Calculated properties

rev-vdW-DF2 run on Co4NiSi10 in I4/mmm (remark: doubtful: it includes the strain energy of another functional's geometry) finished: ΔEf = -0.46 eV/atom
r2SCAN run on ordered WS1.5Te0.5, Bi replacing W (next to 5 S and 1 Te) in a sheet, 1-in-12 replacement finished: substitution energy = 4.53 eV
rev-vdW-DF2 run on CaPtSi in #62 finished: N(E) within ~0.4 eV of EF = 0.454 states/eV per atom
r2SCAN+rVV10 run on Pb3CdSeTe3 in Pmmm finished: computed gap between the highest occupied and lowest unoccupied levels = 0.000 eV
LDA run on Ge7S3Se2Te2 in #8, neutral Se on the Ge site (site 5 of 7), 42-atom cell, μi = μi(pure element) (remark: doubtful: it includes the strain energy of another functional's geometry) finished: E_f = 0.84 eV
optPBE-vdW run on W3VS7Te in P3m1, Sb substituting for W (site 1 of 3), 1 in 12 (remark: doubtful: it includes the strain energy of another functional's geometry) finished: substitution energy = 5.05 eV
MS1 run on Ca4Pt2Pd in R-3m finished: volume per atom = 24.5 A^3/atom
r2SCAN run on ordered YSe1.5S0.5 in #1 finished: K0 = 66 GPa
LDA run on InSnBi in #216 finished: N(E) within ~0.2 eV of EF = 0.341 states/eV per atom, average band velocity magnitude at EF = 6.547 10⁵ m/s
r2SCAN run on Hf2Sn2PtSe10 in #8 finished: CBM effective mass = 0.95 m_e
PBEsol run on LaFeSi2 in #63, Ge replacing Si (5-fold site), 1-in-16 replacement finished: substitution energy = 0.48 eV
HSE06 run on silicon(IV) sulfide in #33 finished: ΔEf = -0.68 eV/atom; vs measured: SiS2 (Ibam): formation enthalpy = -250 kJ/mol (298 K, thermochemical tables)
r2SCAN run on chalcostibite copper antimony disulphide in #62 finished: harmonic average of the effective mass of holes over crystal directions = 6.070 m_e
r2SCAN run on Zr3Mn3Ge2Si in #189, (10-10)-oriented surface, thickness t = 11.3 Å finished: computed E_gap = 0.00 eV
r2SCAN run on SrInN in #129, (1 0 0)-oriented surface, thickness t = 9.6 Å finished: average nearest-neighbor distance = 2.208 Å, slab thickness between the outermost nuclei = 8.058 Å, shortest interatomic distance = 2.015 Å
PBEsol run on TiPdP in #62, (0 0 1)-oriented surface, thickness t = 3.6 Å finished: N(E) within ~0.2 eV of EF = 1.207 states/eV per atom
r2SCAN-L run on Pd8AgTe2 in #12 (remark: doubtful: it includes the strain energy of another functional's geometry) finished: ΔEf = -0.16 eV/atom
PBEsol run on Sr3CoC3P3 in #176 finished: ΔEf = -0.19 eV/atom
PBEsol run on Ca2AgZn2P3 in #194, neutral P on the Ag site, 48-atom cell, μi = μi(pure element) finished: E_f = 0.92 eV
PBEsol run on Sr3MgO in Pm-3m, neutral O vacancy, 40-atom cell, from the pure elements (remark: doubtful) finished: E_f = 5.85 eV
PBEsol run on NbVMo3 in #15, W replacing Mo (next to 7 Mo, 6 Nb and 1 V), 1-in-18 replacement finished: substitution energy = 0.00 eV
vdW-DF-C09 run on CuZn3Ga in #63 finished: N(E) within ~0.2 eV of EF = 0.205 states/eV per atom
HSE06 run on CaH4O2Br2 in #12 finished: strong optical absorption onset E_onset at 10 μm⁻¹ = 6.704 eV, optical reflectance for 589 nm light = 5.569 %, optical constant n at 589 nm = 1.618, Im(ñ) at 589 nm = 0.000, optical constant n at 193 nm = 2.074, Im(ñ) at 193 nm = 0.076
optB88-vdW run on CaAu10Ag2 in P-1, Zn substituting for Ag, 1 in 4 finished: N(E) within ~0.4 eV of EF = 0.276 states/eV per atom